{"compound": "Sr3Al2O6", "space_group": "I4/mmm", "method": "r2SCAN shifted to the HSE06 gap", "n(0)": 1.80, "ε_inf": 3.24, "n(589 nm)": 1.82, "birefringence Δn at long wavelengths": 0.024, "birefringence Δn at 589 nm": 0.026, "Abbe no.": 47, "expt.": "Sr3Al2O6 (Pa-3): refractive index 1.728 (powder, at 589 nm, grain immersion)"}
{"compound": "C3H4N6O", "space_group": "P21/c", "method": "r2SCAN+rVV10 shifted to the HSE06 gap", "n(0)": 1.75, "ε_inf": 3.07, "n(589 nm)": 1.79, "birefringence Δn at long wavelengths": 0.286, "birefringence Δn at 589 nm": 0.322, "Abbe no.": 25}
{"compound": "BiBO3", "space_group": "R3m", "method": "r2SCAN shifted to the HSE06 gap + SOC", "n(0)": 2.12, "ε_inf": 4.48, "n(589 nm)": 2.18, "birefringence Δn at long wavelengths": 0.158, "birefringence Δn at 589 nm": 0.186, "Abbe no.": 23}
{"compound": "BrCl (bromine monochloride)", "space_group": "Cmcm", "method": "r2SCAN+rVV10 shifted to the HSE06 gap", "n(0)": 2.29, "ε_inf": 5.24, "n(589 nm)": 2.46, "birefringence Δn at long wavelengths": 1.207, "birefringence Δn at 589 nm": 1.465, "Abbe no.": 9.5}
{"compound": "K2TlNpO6", "space_group": "Fm-3m", "method": "r2SCAN shifted to the HSE06 gap", "n(0)": 2.18, "ε_inf": 4.74, "n(589 nm)": 2.29, "direct optical absorption onset E_onset at 1 μm⁻¹ [eV]": 3.54, "theoretical absorption onset relative to the band gap [eV]": 0.92, "direct optical absorption onset E_onset at 10 μm⁻¹ [eV]": 3.76}
{"compound": "Pb2NiWO6 (lead nickel tungstate)", "space_group": "Fm-3m", "method": "r2SCAN+U shifted to the HSE06 gap", "n(0)": 2.52, "ε_inf": 6.35, "n(589 nm)": 2.64, "Abbe no.": 17, "direct optical absorption onset E_onset at 1 μm⁻¹ [eV]": 3.91, "theoretical absorption onset relative to the band gap [eV]": 0.14}
{"compound": "LiCr2SbO6", "space_group": "R3", "method": "r2SCAN+U shifted to the HSE06 gap", "n(0)": 2.05, "ε_inf": 4.20, "n(589 nm)": 2.10, "birefringence Δn at long wavelengths": 0.004, "birefringence Δn at 589 nm": 0.001, "Abbe no.": 29}
{"compound": "KNBr", "space_group": "C2/m", "method": "r2SCAN+rVV10 shifted to the HSE06 gap", "n(0)": 1.55, "ε_inf": 2.41, "n(589 nm)": 1.57, "birefringence Δn at long wavelengths": 0.057, "birefringence Δn at 589 nm": 0.059, "Abbe no.": 36}
{"compound": "silver rhenium bromide Ag3ReBr7", "space_group": "Cm", "method": "r2SCAN+rVV10 shifted to the HSE06 gap", "n(0)": 2.20, "ε_inf": 4.85, "n(589 nm)": 2.40, "birefringence Δn at long wavelengths": 0.039, "birefringence Δn at 589 nm": 0.056, "direct optical absorption onset E_onset at 1 μm⁻¹ [eV]": 2.41}
{"compound": "cesium holmium fluoride Cs3HoF6", "space_group": "C2/m", "method": "r2SCAN shifted to the HSE06 gap", "n(0)": 1.48, "ε_inf": 2.18, "n(589 nm)": 1.48, "birefringence Δn at long wavelengths": 0.001, "birefringence Δn at 589 nm": 0.001, "Abbe no.": 84}
{"compound": "strontium hafnium vanadium oxide Sr2HfVO6", "space_group": "C2/m", "method": "r2SCAN+U shifted to the HSE06 gap", "n(0)": 2.11, "ε_inf": 4.44, "n(589 nm)": 2.18, "birefringence Δn at long wavelengths": 0.087, "birefringence Δn at 589 nm": 0.113, "direct optical absorption onset E_onset at 1 μm⁻¹ [eV]": 2.55}
{"compound": "AlPO4", "space_group": "C2", "method": "r2SCAN shifted to the HSE06 gap", "n(0)": 1.43, "ε_inf": 2.03, "n(589 nm)": 1.43, "birefringence Δn at long wavelengths": 0.001, "birefringence Δn at 589 nm": 0.001, "Abbe no.": 88, "expt.": "AlPO4 (P3221): electronic permittivity 2.32 (in the basal plane, optical value quoted from Weber's handbook); AlPO4 (berlinite, P3121): refractive index 1.524 (at 589 nm)"}
{"compound": "FeTe3O7Br", "space_group": "P21/c", "method": "r2SCAN+U shifted to the HSE06 gap", "n(0)": 2.11, "ε_inf": 4.44, "n(589 nm)": 2.21, "birefringence Δn at long wavelengths": 0.137, "birefringence Δn at 589 nm": 0.162, "Abbe no.": 14}
{"compound": "C14H11IN2S", "space_group": "P-1", "method": "r2SCAN+rVV10 shifted to the HSE06 gap", "n(0)": 1.93, "ε_inf": 3.74, "n(589 nm)": 2.02, "birefringence Δn at long wavelengths": 0.556, "birefringence Δn at 589 nm": 0.676, "Abbe no.": 13}
{"compound": "cesium lithium neptunium chloride CsLiNpCl6", "space_group": "P-31c", "method": "r2SCAN+rVV10 shifted to the HSE06 gap", "n(0)": 1.64, "ε_inf": 2.68, "n(589 nm)": 1.66, "birefringence Δn at long wavelengths": 0.006, "birefringence Δn at 589 nm": 0.008, "Abbe no.": 37}
{"compound": "C18H16FNO2", "space_group": "P21", "method": "r2SCAN+rVV10 shifted to the HSE06 gap", "n(0)": 1.79, "ε_inf": 3.21, "n(589 nm)": 1.86, "birefringence Δn at long wavelengths": 0.414, "birefringence Δn at 589 nm": 0.486, "Abbe no.": 16}
{"compound": "cesium strontium tin bromide Cs3Sr2SnBr9", "space_group": "P-3m1", "method": "r2SCAN+rVV10 shifted to the HSE06 gap", "n(0)": 1.79, "ε_inf": 3.20, "n(589 nm)": 1.84, "birefringence Δn at long wavelengths": 0.001, "birefringence Δn at 589 nm": 0.001, "Abbe no.": 21}
{"compound": "PrHBrCl", "space_group": "R3m", "method": "r2SCAN+rVV10 shifted to the HSE06 gap", "n(0)": 2.01, "ε_inf": 4.05, "n(589 nm)": 2.07, "birefringence Δn at long wavelengths": 0.122, "birefringence Δn at 589 nm": 0.140, "Abbe no.": 26}
{"compound": "C3H7N9O", "space_group": "P21/c", "method": "r2SCAN+rVV10 shifted to the HSE06 gap", "n(0)": 1.76, "ε_inf": 3.08, "n(589 nm)": 1.80, "birefringence Δn at long wavelengths": 0.441, "birefringence Δn at 589 nm": 0.510, "Abbe no.": 20}
{"compound": "PdF2", "space_group": "P21/c", "method": "r2SCAN shifted to the HSE06 gap", "n(0)": 1.88, "ε_inf": 3.55, "n(589 nm)": 1.99, "birefringence Δn at long wavelengths": 0.199, "birefringence Δn at 589 nm": 0.253, "Abbe no.": 8.1}
{"compound": "Tl2Fe(CO3)2", "space_group": "C2/m", "method": "r2SCAN+U+rVV10 shifted to the HSE06 gap", "n(0)": 2.05, "ε_inf": 4.20, "n(589 nm)": 2.12, "birefringence Δn at long wavelengths": 0.234, "birefringence Δn at 589 nm": 0.265, "Abbe no.": 19}
{"compound": "AgBi2O3F", "space_group": "P21/m", "method": "r2SCAN+rVV10 shifted to the HSE06 gap", "n(0)": 2.29, "ε_inf": 5.27, "n(589 nm)": 2.41, "birefringence Δn at long wavelengths": 0.144, "birefringence Δn at 589 nm": 0.170, "direct optical absorption onset E_onset at 1 μm⁻¹ [eV]": 2.98}
{"compound": "strontium zinc rhodium oxide Sr2ZnRhO6", "space_group": "P21/c", "method": "r2SCAN shifted to the HSE06 gap", "n(0)": 3.09, "ε_inf": 9.53, "n(589 nm)": 2.17, "birefringence Δn at long wavelengths": 0.034, "birefringence Δn at 589 nm": 0.265, "direct optical absorption onset E_onset at 1 μm⁻¹ [eV]": 1.40}
{"compound": "Ca5AgCl12", "space_group": "C2/m", "method": "r2SCAN+rVV10 shifted to the HSE06 gap", "n(0)": 1.77, "ε_inf": 3.12, "n(589 nm)": 1.90, "birefringence Δn at long wavelengths": 0.151, "birefringence Δn at 589 nm": 0.363, "direct optical absorption onset E_onset at 1 μm⁻¹ [eV]": 2.19}